We ran MACE-MPA-0 (machine-learned potential) on In6AlGaAs8 (space group Amm2) (remark: without LO-TO splitting) and found that its highest Γ-point phonon frequency is 326 cm-1.
We ran r2SCAN meta-GGA on tetragonal Pd$_{9}$CuSn$_{2}$ (space group P4/mmm) (+1% uniaxial strain along [110]) and found that its mean atomic volume is 15.5 A^3/atom.
We ran DFT-LDA on hexagonal Ba$_{2}$Cu$_{2}$BiAs (space group P$\bar{6}$m2) (at 0.5 GPa) and found that its D(E) averaged from about 0.4 eV below to about 0.4 eV above E$_{F}$ is 0.237 states/eV per atom.
We ran DFT (PBEsol) on PtCoAl (space group C2/m) and found that its net magnetization is 0.35 Bohr magnetons per atom.
We ran HSE06 hybrid DFT on rhombohedral Mg$_{4}$Li$_{3}$Ge (space group R$\bar{3}$m) and found that its D(E) averaged from about 0.2 eV below to about 0.2 eV above E$_{F}$ is 0.272 states/eV per atom.
We ran r2SCAN meta-GGA on tetragonal Hf$_{3}$VCo$_{4}$ (space group P4/mmm) and found that its D(E) averaged from about 0.2 eV below to about 0.2 eV above E$_{F}$ is 0.415 states/eV per atom, its spin polarization ratio near the Fermi energy is 66.62 % and its maximum site-projected spin moment is 1.446 μB.
We ran vdW-DF-cx+SOC on tetragonal FeRh$_{3}$Al$_{2}$ (space group P4/mmm) (-0.8% biaxial strain in the (001) plane) and found that its D(E) averaged from about 0.2 eV below to about 0.2 eV above E$_{F}$ is 0.502 states/eV per atom, its maximum site-projected spin moment is 3.076 μB and its highest atom-resolved orbital moment m$_{L}$ in absolute value is 0.050 μB.
When VPt3 (space group Pmmn) is calculated with HSEsol, the theoretical energy gap is 0.00 eV.
We ran PBEsol+DMFT on orthorhombic Ti$_{5}$Cu$_{6}$Al (space group Immm) (+0.8% biaxial strain in the (010) plane) and found that its largest local d moment surviving at long times in the paramagnet is 0.744 μB, its largest instantaneous d-shell magnetic moment is 1.764 μB and its QP mass enhancement is 1.527.
We ran DFT (PBEsol) on monoclinic Co$_{3}$PtPd$_{3}$Al (space group C2/c) and found that its mass density is 11.39 g/cc, its ⟨d$_{NN}$⟩ is 2.597 Å, its a-axis length is 5.247 Å, its b is 15.21 Å, its lattice parameter c is 5.252 Å and its β (conventional cell) is 91.79 deg.
When CuAuSn8 (space group C222) (-0.8% biaxial strain in the (010) plane) is calculated with r2SCAN meta-GGA, the mean atomic volume is 24.5 A^3/atom.
When tetragonal Mg$_{2}$Hf$_{2}$Ti (space group I4/mmm) is calculated with SCAN, the theoretical energy gap is 0.00 eV.
When trigonal Cr$_{2}$PdTe$_{6}$ (space group P$\bar{3}$1m) is calculated with rev-vdW-DF2, the mean atomic volume is 25.2 A^3/atom.
When monoclinic AuBiTe (space group C2/c) is calculated with DFT (PBEsol) (remark: doubtful: it relaxed to a cell whose proportions differ from the given one's by over 8%), the bulk modulus B is 40 GPa.
When orthorhombic Au$_{3}$NbS$_{2}$Se$_{2}$ (space group Cmm2) is calculated with vdW-DF-C09, the harmonic mean of the directional hole effective masses is 0.548 m0.
When C12H4N4S3 (space group Pna21) (at 1.5 GPa) is calculated with r2SCAN+D3(BJ), the a-axis length is 6.823 Å, the b is 18.43 Å, the mass density is 1.936 g/cc, the ⟨d$_{NN}$⟩ is 1.301 Å, the minimum first-shell distance around S is 1.607 Å and the longest S–neighbour distance in the first coordination sphere is 1.723 Å. Measurements on C12H4N4S3 (Pna21) find a = 7.227, b = 18.902, c = 8.36 Å (173 K, diffraction, on the paper's own axes).
We ran SCAN0 on monoclinic Ba$_{3}$MoO$_{6}$ (space group C2/m) (+4.5% shear strain between [100] and [010]) and found that its theoretical energy gap is 4.40 eV.
When Hf5ZrS2 (space group C2) is calculated with SevenNet-0 (machine-learned potential), the formation energy from the elements is -0.65 eV/atom.
We ran MACE-MPA-0 (machine-learned potential) on rhombohedral Y$_{3}$AlTe$_{6}$ (space group R$\bar{3}$) and found that its stiffness matrix element C44 is 17.57 GPa, its isotropic Poisson ratio (VRH) is 0.273, its speed of sound (longitudinal, polycrystalline) is 3.295 km/s, its v$_{t}$ (polycrystal) is 1.842 km/s and its Debye temperature from elastic wave velocities is 189.8 K.
When orthorhombic Ga$_{2}$PN (space group Pmc2$_{1}$) is calculated with GAM, the bulk modulus B is 104 GPa.
We ran mTASK on hawleyite (cadmium(II) sulfide) (+3% uniaxial strain along [110], other dimensions held) and found that its effective mass of electrons is 0.22 m0. In experiments on unstrained CdS (wurtzite, P63mc), the electron mass is 0.21 m_e (300 K).
When monoclinic AgCoI$_{4}$ (space group C2) is calculated with PET-OMat-S (machine-learned potential), the mean atomic volume is 40.7 A^3/atom.
We ran HSE06 hybrid DFT on monoclinic Co$_{2}$PdPtNi$_{8}$ (space group C2/m) (remark: doubtful) and found that its formation energy from the elements is -0.23 eV/atom.
We ran WC on tetragonal LaAgSbF (space group P4/nmm) (on the lattice of LaAgAsF) and found that its D(E) averaged from about 0.2 eV below to about 0.2 eV above E$_{F}$ is 0.050 states/eV per atom.
We ran r2SCAN meta-GGA on Te (space group P3121) and found that its mean atomic volume is 36.2 A^3/atom. Experimentally, it has a volume of 33.99 Å³/atom (diffraction).
When W3S5Se (space group P3m1) is calculated with r2SCAN+D3(BJ), the mean atomic volume is 18.4 A^3/atom.
We ran r2SCAN+rVV10 on Bi4SSeTe4 (space group R3m) (-2% uniaxial strain along [11-20]) and found that its total energy per atom referenced to zero strain is 2.450 meV per atom and its stress along the uniaxial loading direction (positive for tension) is -1.207 GPa.
When YCo2P2 (space group I4/mmm) is calculated with PBEsol+SOC, the net magnetization is 0.24 Bohr magnetons per atom.
When tetragonal BeCd$_{3}$Te$_{4}$ (space group I$\bar{4}$2m) (+3.38% shear strain between [100] and [001]) is calculated with SCAN+rVV10, the theoretical smallest direct gap is 1.343 eV.
When monoclinic K$_{2}$NiPbO$_{4}$ (space group P2/m) (spins alternating (100) planes) is calculated with HSE06 hybrid DFT, the theoretical energy gap is 2.42 eV.
When tetragonal YIr$_{2}$P$_{2}$ (space group P4/nmm) is calculated with SevenNet-l3i5 (machine-learned potential), the Hill-averaged shear modulus G$_{H}$ is 46.77 GPa, the isotropic Young's modulus in the Voigt–Reuss–Hill (VRH) scheme is 129.3 GPa, the stiffness matrix element C11 is 237.0 GPa, the stiffness matrix element C12 is 164.7 GPa, the stiffness matrix element C13 is 147.2 GPa and the stiffness matrix element C33 is 252.5 GPa.
When wolframite-type gallium orthotantalate (+2% biaxial strain in the (010) plane) is calculated with DFT (PBEsol), the total energy per atom referenced to zero strain is 9.286 meV per atom and the mean in-plane stress (negative in compression) is 6.930 GPa.